Simulation summary

- ordered Zr$_{0.5}$Ti$_{0.5}$N (space group #12), -4.5% [100] uniaxial strain, lateral dimensions fixed: r²SCAN average nearest-neighbour interatomic distance 2.141 Å, minimum first-shell coordination distance d$_{min}$ of Ti 2.111 Å, d$_{max}$ from Ti to its first coordination shell 2.257 Å
- AgPd2Zn (space group P4/mmm), started as P4/mmm: GGA-PBEsol (remark: without LO-TO splitting) highest-frequency Γ mode without LO–TO splitting 222 cm^-1
- CaMn2O5 (space group Pmmn), on the lattice of CaV2O5: r²SCAN maximum atom-resolved spin moment 2.714 Bohr magnetons
- B$_{6}$CaO$_{12}$Pb$_{2}$ (space group #148), (0001)-plane biaxial strain: -0.75%: rev-vdW-DF2 electron effective mass m* 2.52 m_e
- Rh (space group R-3m): MEAM (force field) volume per atom 13.7 Å³/atom [expt.: Rh (Fm-3m): volume = 13.75 Å³/atom (diffraction)]
- BaMnSb2 (space group P4/nmm): EV93 theoretical bandgap 0.00 eV
- Fe$_{7}$Sn (space group #139), fixed Fe$_{7}$Ge cell: MS0 N(E) within ~0.2 eV of E$_{F}$ 0.554 states/eV per atom, spin polarization near E$_{F}$ -11.93 %, maximum atom-resolved spin moment 2.673 Bohr magnetons
- CoGe$_{2}$Pt$_{2}$Ti (space group #187): HSE N(E) within ~0.2 eV of E$_{F}$ 0.366 states/eV per atom, spin polarization near E$_{F}$ 3.76 %, maximum atom-resolved spin moment 1.878 Bohr magnetons
- Cs$_{2}$I$_{6}$LiY (space group #225): LDA theoretical bandgap 2.90 eV
- Al$_{3}$CoNi$_{2}$ (space group #123), fixed Pt$_{2}$CoAl$_{3}$ cell: MACE-MPA-0 (machine-learned potential) bulk modulus B$_{0}$ 84 GPa
- ordered MgS$_{0.25}$Se$_{0.5}$Te$_{0.25}$ (space group #21), uniaxial strain ε = -1.6% along [001]: GGA-PBEsol theoretical minimum direct energy gap 2.220 eV
- LaSnO2Br (space group Fmm2): r²SCAN configurational energy (I4mm ordering taken as zero) -1.819 meV atom⁻¹
- Ba3CaTi4O10 (space group I4/mmm), on the lattice of Ba3EuTi4O10: r²SCAN (remark: doubtful: the cells may be in different spin or electronic states, so their differences needn't come from the stated change) N(E) within ~0.4 eV of E$_{F}$ 0.358 states/eV per atom, Voigt–Reuss–Hill shear modulus 64.75 GPa, Young's modulus E in the Hill approximation 166.4 GPa, single-crystal elastic constant C11 298.8 GPa, single-crystal elastic constant C12 93.21 GPa, single-crystal elastic constant C13 70.22 GPa
- AlF$_{6}$K$_{3}$ (space group #87): GGA-PBEsol volume per atom 15.4 Å³/atom
- BaBr$_{2}$HgO$_{2}$Pb (space group #8): GGA-PBEsol θ$_{D}$ from the mean sound velocity 164.4 K
- Hg$_{2}$SSe$_{2}$Zn (space group #156), at 6 gigapascals: GGA-PBEsol volume per atom 19.2 Å³/atom
- CrI$_{6}$Mn$_{2}$ (space group #12): PBEsol+SOC maximum atom-resolved spin moment 4.353 Bohr magnetons, largest orbital moment magnitude on any atom 0.057 Bohr magnetons
- WAl4 (space group I4/m): r²SCAN volume per atom 15.1 Å³/atom
- In7GaSe4S4 (space group P3m1), at 2 GPa: rev-vdW-DF2 volume per atom 26.1 Å³/atom
- Pb$_{5}$Se$_{4}$Te$_{4}$Zn$_{3}$ (space group #8): GGA-PBEsol formation energy per atom -0.30 eV atom⁻¹
- C$_{2}$H$_{8}$FN$_{4}$O$_{4}$P (space group #9): r²SCAN+D3(BJ) (remark: without LO-TO splitting) highest-frequency Γ mode without LO–TO splitting 3599 cm^-1
- NpSbS (space group P4/nmm): HSE theoretical bandgap 0.00 eV
- AlFe$_{5}$Ga$_{2}$ (space group #139), non-spin-polarized: GGA-PBEsol volume per atom 11.1 Å³/atom
- ordered Hf$_{0.5}$Ti$_{0.5}$IrCoGa (space group #115): HSE (remark: doubtful: it includes the strain energy of another functional's geometry) formation energy per atom -0.85 eV atom⁻¹